DFT results

- cubic perovskite CsVF$_{3}$: HISS net moment 0.0 μB/atom
- B19 TiAu martensite, +1.5% (001) biaxial strain, out-of-plane dimension fixed: HSE06 hybrid DFT net moment 0.7 μB/atom
- PrMn2GeSi (space group I4mm): DFT (PBEsol) net moment 1.0 μB/atom
- MgVCl$_{6}$ (space group No. 148): DFT (PBEsol) net moment 0.1 μB/atom
- V$_{2}$Fe (space group No. 63), cell parameters taken from Ti$_{2}$Fe: r2SCAN meta-GGA (remark: doubtful) net moment 0.1 μB/atom
- FeCu4S4 (space group I-42m), +1% uniaxial strain along [001]: DFT (PBEsol) net moment 0.4 μB/atom
- MoMn$_{2}$Pt (space group No. 123), cell parameters taken from CrMn$_{2}$Pt: DFT (PBEsol) net moment 0.4 μB/atom
- Mn$_{2}$CoIn (space group No. 216), -0.5% equibiaxial strain in (111): optPBE-vdW (remark: not the ground state) net moment 2.0 μB/atom; vs measured: unstrained Mn2CoIn (F-43m): saturation moment per atom = 0.475 μB (polycrystal, 5 K, SQUID)
- Sc$_{2}$Co$_{2}$MnFeGe$_{4}$ (space group No. 21): MS2 (remark: not the ground state) net moment 0.8 μB/atom
- MoVS2Se2 (space group P-6m2): DFT (PBEsol) net moment 0.1 μB/atom
- YMoO$_{3}$ (space group No. 62), -1.2% [001] uniaxial strain: r2SCAN meta-GGA (remark: not the ground state) net moment 0.6 μB/atom
- Fe5Al4Si (space group P4/mmm): TM net moment 0.3 μB/atom
- GeCu$_{2}$O$_{4}$ (space group No. 15), -1.2% [100] uniaxial strain: HSE06 hybrid DFT net moment 0.0 μB/atom
- NbCo$_{2}$Cu (space group No. 123), cell parameters taken from NbRh$_{2}$Cu: DFT-LDA net moment 0.0 μB/atom
- Ta$_{2}$WCo (space group No. 225), cell parameters taken from Ta$_{2}$WRu: HSE06 hybrid DFT net moment 0.3 μB/atom
- Co$_{2}$PtNi (space group No. 139), -2% equibiaxial strain in (100): DFT (PBEsol) net moment 1.1 μB/atom